{"compound": "Pb5Mg2S5Se2", "space_group": "Cm", "system": "ε_[010] = -1%, uniaxial", "method": "r2SCAN", "effective mass of electrons [m0]": 0.27}
{"compound": "Fe13Ge3", "space_group": "Pm-3m", "system": "-1.5% uniaxial strain along [110]", "method": "r2SCAN", "net spin moment [μ_B/atom]": 2.08}
{"compound": "alpha-FeSi2", "expt.": "FeSi2 (beta (orthorhombic), Cmce): band gap = 0.81 eV (single crystal, 70 K, optical transmission)", "method": "PBEsol", "computed E_g [eV]": 0.00}
{"compound": "Ag-Al compound Ag5Al2", "space_group": "I4/mmm", "method": "PBEsol", "lowest zone-centre optic mode frequency (negative when imaginary) [cm⁻¹]": 64.16}
{"compound": "La-Y-Co-Sn compound LaY2Co4Sn2", "space_group": "C2/m", "method": "SevenNet-l3i5 (machine-learned potential)", "remark": "without LO-TO splitting", "top zone-centre optical mode [cm⁻¹]": 242}
{"compound": "Ru3CoAgAl4", "space_group": "Fmm2", "method": "PBEsol+DMFT", "largest lasting magnetic moment of any d shell in the paramagnetic regime [μ_B]": 1.472, "max. instantaneous d moment [μ_B]": 1.817, "quasiparticle mass renormalisation": 2.520}
{"compound": "Mo-W-Al compound Mo4WAl", "space_group": "C2/m", "system": "(001) biaxial strain, ε = +1%", "method": "r2SCAN", "longest center-to-vertex distance in the Mo coordination polyhedron [Å]": 3.238, "ε_zz (z normal to the (001) plane) [%]": -0.820}
{"compound": "C10H6O2", "space_group": "P-1", "method": "DD-r2SCANH", "computed E_g [eV]": 4.98}
{"compound": "scandium tantalum sulfide ScTaS4", "space_group": "P2/m", "system": "(100) biaxial strain, ε = +0.8%", "method": "LDA", "DOS within ~0.2 eV of E_F [states/eV per atom]": 0.115, "strain energy E_s [meV atom⁻¹]": 1.283, "avg. in-plane stress (+ = tension) [GPa]": 1.329}
{"compound": "Ce-Ir-Al-Ga compound CeIrAl4Ga2", "space_group": "P4/mmm", "method": "PET-OMat-S (machine-learned potential)", "formation energy from the elements [eV per atom]": -0.62}
{"compound": "MnLaNP", "space_group": "P4/nmm", "method": "HSE06", "net spin moment [μ_B/atom]": 0.47}
{"compound": "Ti-W-Ru compound Ti5WRu4", "space_group": "P4/mmm", "method": "LDA", "DOS within ~0.2 eV of E_F [states/eV per atom]": 0.479}